DFT results

## TiO₂ (No. 62)
PBE results
average volume per atom: 17.0 Å3/atom
experiment: TiO2 (P42/mnm): volume = 10.39 Å³/atom (300 K, diffraction)

## TiTaO₄ (No. 115)
PBEsol results
electronic DOS in a window of about ±0.2 eV centered on the Fermi energy: 0.743 states/eV per atom
electron spin polarization in an energy window around E_F: 81.58 %
highest spin moment of any atom: 0.666 μB

## W₄S₇Se (No. 6), +1% uniaxial strain parallel to [010]
GFN1-xTB (tight binding) results
average volume per atom: 17.4 Å3/atom

## Fe₅NiO₈ (No. 166), +1% (0001) biaxial strain
PBE results
remark: not the ground state
average volume per atom: 10.9 Å3/atom

## hexagonal diamond Si (No. 194)
HSE06@PBE results
calculated energy gap: 1.01 eV
experiment: band gap = 1.2 eV (4-layer polytype, optical transmission)

## TiSn₃S₃Se₅ (No. 156), -0.5% (0001) biaxial strain
vdW-DF-cx results
remark: doubtful: the gap is so narrow that the bands may be inverted
CBM effective mass: 0.77 m0

## Zn₅HgS₃Te₃ (No. 156)
PBEsol results
remark: doubtful: the gap is so narrow that the bands may be crossed or inverted
calculated direct band gap: 0.019 eV

## VSnS₄ (No. 10), -1.6% uniaxial strain parallel to [001]
r2SCAN results
electronic DOS in a window of about ±0.2 eV centered on the Fermi energy: 0.444 states/eV per atom
electron spin polarization in an energy window around E_F: 77.93 %
highest spin moment of any atom: 1.207 μB

## rutile SnO₂, -0.8% uniaxial strain parallel to [001]
HSE06 results
calculated direct band gap: 2.893 eV
experiment: unstrained SnO2 (rutile, P42/mnm): band gap = 3.5 eV

## HfSSe (No. 156), +1% biaxial (0001) strain at constant perpendicular cell length
PBE+D3(BJ) results
calculated energy gap: 0.69 eV

## Ga₂PBr (No. 160)
PET-OMAD-S+D3(BJ) (machine-learned potential) results
Hill-averaged shear modulus G_H: 16.76 GPa
VRH Young's modulus: 42.57 GPa
c11: 80.01 GPa
c12: 23.16 GPa
c13: 10.22 GPa
c33: 44.96 GPa

## willemite-II Si₃N₄ (No. 220)
rev-vdW-DF2 results
formation enthalpy: -1.13 eV atom⁻¹
experiment: Si3N4 (P63): formation enthalpy = -828 kJ/mol (powder, 298.15 K, fluorine combustion calorimetry)

## PtS2, sheet, on the lattice of PtSe2
HSE06 results
calculated energy gap: 2.22 eV

## In₄P₂AsSb (No. 115), +1.5% biaxial (001) strain at constant perpendicular cell length
MACE-MPA-0 (machine-learned potential) results
remark: without LO-TO splitting
top zone-centre optical mode: 283 cm⁻¹

## GaGe₂SbTe₅ (No. 156), -0.75% (0001) biaxial strain
PBE+rVV10L results
electronic DOS in a window of about ±0.2 eV centered on the Fermi energy: 0.341 states/eV per atom

## RhRuAl₂ (No. 123)
PET-OMat-S (machine-learned potential) results
formation enthalpy: -0.90 eV atom⁻¹

## HfSi₅N₈ (No. 6)
HSE06@PBE results
calculated direct band gap: 4.516 eV

## Zr₆BSnSi (No. 190)
LDA results
remark: doubtful
electronic DOS in a window of about ±0.4 eV centered on the Fermi energy: 0.731 states/eV per atom

## HfSiC₂ (No. 160), -1.5% (0001) biaxial strain
PBEsol results
length of lattice vector a: 3.233 Å
c-axis length: 67.12 Å
density ρ: 7.563 g/cm³
mean nearest-neighbour distance: 1.964 Å
minimum first-shell distance around Hf: 2.069 Å
first-shell Hf bond distance (max.): 2.219 Å

## Hf₂Ge (No. 140), +1.5% (100) biaxial strain
PET-MAD-S 1.6 (machine-learned potential) results
average volume per atom: 19.5 Å3/atom

## Pb₂HfTiSe₆ (No. 25)
PBEsol+U results
remark: doubtful: it relaxed to a cell whose proportions differ from the given one's by over 8%
average volume per atom: 27.4 Å3/atom

## rock salt CaS, +1% uniaxial strain parallel to [001]
PBE results
static k value: 12.4
experiment: unstrained CaS (Fm-3m): static permittivity = 9.3

## Al2O3 (Pnnm), at 8 GPa
PBE results
remark: doubtful
orientationally averaged effective hole mass (harmonic average): 2.358 m0

## WRu₃O₈ (No. 10), +1.5% (001) biaxial strain
r2SCAN results
length of lattice vector a: 4.652 Å
cell parameter along the b axis: 3.100 Å
c-axis length: 9.003 Å
density ρ: 7.865 g/cm³
mean nearest-neighbour distance: 1.935 Å
minimum first-shell distance around O: 1.900 Å